DFT results

PBEsol+D3(BJ) gives ordered In<sub>0.5</sub>Ga<sub>0.5</sub>Se (R3m) (biaxial ε<sub>∥</sub> = -2.4%, (0001) plane) a volume of 24.2 Å³ per atom.
GFN1-xTB (tight binding) gives C1 Ge1 Si2 (R3m) (-0.5% strain applied along the [0001] axis) a volume of 16.6 Å³ per atom.
PET-OMat-S (machine-learned potential) predicts that Cd1 Fe2 O6 Sr3 (C2/m) (biaxial ε<sub>∥</sub> = +1.6%, (100) plane) has a volume of 15.2 Å³ per atom.
MACE-MPA-0+D3(BJ) (machine-learned potential) gives MgSiO3 (C2/m) a volume of 9.2 Å³ per atom. Experimentally, MgSiO3 (Pbca) has a volume of 10.39 Å³/atom (diffraction).
rev-vdW-DF2 predicts that Cu1 O2 Sn1 (P4mm) (biaxial ε<sub>∥</sub> = -1.5%, (001) plane) has a volume of 15.9 Å³ per atom.
MACE-MPA-0 (machine-learned potential) predicts that Be1 S2 Zn1 (P3m1) (biaxial ε<sub>∥</sub> = +1.5%, (0001) plane) has a volume of 17.7 Å³ per atom.
PET-OMat-S (machine-learned potential) gives O6 Sn1 Sr1 Ti2 (P4/mmm) (external pressure of 4.5 GPa) a volume of 12.0 Å³ per atom.
PBE+D3(BJ) gives Cu1 Ga1 Sb2 Se5 (P3m1) a volume of 22.4 Å³ per atom.
r²SCAN gives Au1 La2 Si4 Ti3 (P-4m2) a volume of 19.7 Å³ per atom.
PBEsol gives niobium dicarbide (NbC<sub>2</sub>) (P6/mmm) a volume of 8.8 Å³ per atom.
PBEsol gives ordered Mg<sub>0.5</sub>Zn<sub>0.5</sub>Te (P3m1) (biaxial ε<sub>∥</sub> = +3%, (11-20) plane) a volume of 31.7 Å³ per atom.
PBEsol predicts that LaScGe (I4/mmm) has a volume of 24.8 Å³ per atom.
LDA gives Ni1 Pd4 Pt3 Si8 (Pm) (+1.5% strain applied along the [100] axis) a volume of 14.2 Å³ per atom.
MACE-MPA-0 (machine-learned potential) gives ZrW2N3 (I4/mmm) a volume of 11.2 Å³ per atom.
PBEsol gives nickel digermanide (NiGe<sub>2</sub>) (Cmce) (biaxial ε<sub>∥</sub> = -1%, (001) plane) a volume of 14.5 Å³ per atom.
PBE predicts that ordered Ba<sub>0.5</sub>Sr<sub>0.5</sub>ZrO<sub>3</sub> (Amm2) (starting from the monoclinic Cm structure) has a volume of 14.9 Å³ per atom.